First-principles data

## ZnVOF5 (I4mm)
HSE06 results
theoretical lowest direct bandgap: 4.50 eV

## chalcopyrite BeSiN2
HSE06 results
theoretical lowest direct bandgap: 4.87 eV

## WSeS (P63mc)
HSE06+D3 results
theoretical lowest direct bandgap: 2.29 eV
theoretical band gap including spin-orbit coupling: 1.11 eV
D_calc: 9.18 g cm⁻³
E_compound − E_competing phases: 6 meV/atom
expt.: WSeS (P3m1): optical gap 1.84 eV (film, 1 layer, photoluminescence band centre); WSeS (alloy, P63/mmc): optical gap 1.77 eV (1 layer, micro-photoluminescence peak)

## K2Si2O5 (Pccn)
HSE06 results
theoretical lowest direct bandgap: 6.29 eV

## Mg2AlSiSe4 (P-3m1)
HSE06 results
theoretical lowest direct bandgap: 1.34 eV
theoretical band gap including spin-orbit coupling: 1.25 eV
D_calc: 3.74 g cm⁻³
E_compound − E_competing phases: 33 meV/atom

## BiMg2HgAl5Te9 (P1)
HSE06 results
theoretical lowest direct bandgap: 2.36 eV
theoretical band gap including spin-orbit coupling: 2.03 eV

## Cs2PbHf2O6 (I4/mmm)
r2SCAN results
theoretical lowest direct bandgap: 2.82 eV

## Mn2FeH6 (Fm-3m)
HSE06 results
theoretical lowest direct bandgap: 3.82 eV